| formula | symmetry | case | method | remark | result | experiment |
|---|---|---|---|---|---|---|
| Hf2Sn3S4Se6 | P3m1 | - | B3LYP | - | calculated minimum direct band gap 2.164 eV | - |
| Co2Pd2GeSi | P4mm | - | rev-vdW-DF2+SOC | - | magnetic moment 0.19 Bohr magnetons per atom | - |
| PbBiAsS5 | P-1 | - | PBEsol | doubtful | hole eff. mass (directional harmonic avg.) 0.992 m0 | - |
| Ca-Co-Ga compound CaCo2Ga2 | I4/mmm | - | PBEsol | - | elastic stiffness coefficient c33 126.6 GPa; elastic stiffness coefficient c44 36.26 GPa; isotropic Poisson ratio (VRH) 0.323; longitudinal sound speed in the polycrystalline material 4.796 km/s; polycrystalline shear wave velocity 2.454 km/s; elastic-constant Debye temperature T_D 324.3 K | - |
| Ta-Ti-Pt compound TaTiPt2 | P4/mmm | - | TM | - | volume per atom 16.1 Å³ per atom | - |
| titanium tungsten aluminum carbide (Ti3W3Al2C4) | P3m1 | +1.6% uniaxial strain along [0001] | r²SCAN | - | lattice constant a 2.995 Å; c 19.01 Å; crystallographic density D_x 8.964 g/cm³; ⟨d_NN⟩ 2.235 Å; shortest center-to-vertex distance in the W coordination polyhedron 2.110 Å; longest W–neighbour distance in the first coordination sphere 2.130 Å | - |
| hafnium disulphide | P4_2/nmc | - | PBEsol+SOC | - | conduction-band effective mass 0.44 m0 | - |
| W2Re2S7Te | Pm | - | rVV10 | - | incompressibility 49 GPa | - |
| Ga5AlN3As3 | P3m1 | - | HSE06 | doubtful: it includes the strain energy of another functional's geometry | E_form -0.27 eV/atom | - |
| sodium titanium disulfide | P-3m1 | - | LDA | - | calculated energy band gap 0.00 eV | - |
| uranium copper phosphide (UCuP2) | I4/mmm | - | PBEsol | - | calculated energy band gap 0.00 eV | - |
| calcium osmium platinum silicide (CaOsPtSi2) | I-4m2 | - | LDA | - | D(E) averaged from about 0.2 eV below to about 0.2 eV above E_F 0.306 states/eV per atom | - |
| bcc aluminum | - | - | AM05 | - | calculated energy band gap 0.00 eV | Al (Fm-3m): band gap 0 eV (a metal, no gap) |
| bismuth iridate pyrochlore | - | +1.5% biaxial strain in the (111) plane | r²SCAN | - | D(E) averaged from about 0.4 eV below to about 0.4 eV above E_F 0.342 states/eV per atom; total energy per atom referenced to zero strain 5.541 meV/atom; mean in-plane stress σ_∥ (positive = tensile) 4.924 GPa | - |
| alpha-carbon monoxide | - | - | PET-MAD-S 1.6+D3(BJ) (machine-learned potential) | - | Hill shear modulus 1.84 GPa; isotropic Young's modulus in the Voigt–Reuss–Hill (VRH) scheme 4.66 GPa; elastic stiffness coefficient c11 4.71 GPa; elastic stiffness coefficient c12 2.58 GPa; elastic stiffness coefficient c44 2.66 GPa; isotropic Poisson ratio (VRH) 0.264 | C11 2.41 GPa (α, 61 K, ultrasonic), C12 1.44 GPa (α, 61 K, ultrasonic) |
| gamma-Ge3N4 | Fd-3m | -2.4% biaxial strain in the (110) plane, other dimensions held | r2SCAN50 | - | calculated minimum direct band gap 6.536 eV; median energy of optical transitions 13.14 eV | - |
| Y-Co-Sn compound Y4Co2Sn5 | C2/m | - | SevenNet-0 (machine-learned potential) | without LO-TO splitting | highest Γ-point phonon frequency 199 cm^-1 | - |
| YbPt | Pm-3m | - | PET-OMat-S (machine-learned potential) | - | volume per atom 20.2 Å³ per atom | YbPt (Pnma): volume 20.63 Å³/atom (diffraction) |
| Pt2NiAgCo8 | P2/m | -2% uniaxial strain along [010] | BEEF-vdW | - | D(E) averaged from about 0.4 eV below to about 0.4 eV above E_F 1.049 states/eV per atom; degree of spin polarisation around E_F -69.17 %; max. atomic spin moment m_s 1.760 μB | - |
| VFeCu4 | Cmmm | - | PBEsol | doubtful | crystallographic density D_x 8.783 g/cm³; ⟨d_NN⟩ 2.434 Å; lattice constant a 3.452 Å; length of lattice vector b 11.52 Å; c 3.433 Å; average nearest-neighbor distance at the 12-coordinate Cu site 2.528 Å | - |
| Mg5ZnSe3Te3 | P3m1 | - | PET-MAD-S 1.6 (machine-learned potential) | - | elastic stiffness coefficient c44 10.75 GPa; isotropic Poisson ratio (VRH) 0.347; longitudinal sound speed in the polycrystalline material 4.027 km/s; polycrystalline shear wave velocity 1.951 km/s; elastic-constant Debye temperature T_D 212.2 K | - |
| C10H4Cl2N4Te4 | P2_1/c | - | rVV10 | - | hole eff. mass (directional harmonic avg.) 1.504 m0 | - |
| V3W5 | Im-3m | -2.4% uniaxial strain along [111] | PBEsol | - | volume per atom 14.5 Å³ per atom | - |
| ruthenium iridium oxide (Ru2IrO6) | P-3m1 | - | r2SCAN+rVV10 | - | D(E) averaged from about 0.2 eV below to about 0.2 eV above E_F 0.343 states/eV per atom | - |
| HfTiNi | Pnma | - | SevenNet-l3i5 (machine-learned potential) | without LO-TO splitting | highest Γ-point phonon frequency 238 cm^-1 | - |
| Pb2HfZrF12 | C222 | - | PET-MAD-S 1.6 (machine-learned potential) | - | lowest zone-centre optic mode frequency (negative when imaginary) -34.16 cm^-1 | - |
| Ba2PtNiZn6 | Fm-3m | - | r²SCAN | - | calculated energy band gap 0.00 eV | - |
| Mo2Re2S5Te3 | P3m1 | - | rVV10 | - | calculated energy band gap 0.00 eV | - |
| SiGe5O12 | Cm | at 6 GPa | PBEsol | - | volume per atom 12.6 Å³ per atom | - |
| cubic double perovskite strontium aluminum niobate | - | +3.6% uniaxial strain along [111], other dimensions held | PET-OMAD-S (machine-learned potential) | - | total energy per atom referenced to zero strain 14.33 meV/atom; longitudinal stress in uniaxial tension (+) or compression (−) 10.55 GPa | - |
| lead mercury selenide (Pb3HgSe4) | P4/mmm | - | vdW-DF3-opt2 | - | D(E) averaged from about 0.2 eV below to about 0.2 eV above E_F 0.161 states/eV per atom | - |
| Na-Ba-Hg-Bi compound NaBaHgBi | F-43m | - | B3LYP | - | calculated energy band gap 1.51 eV | - |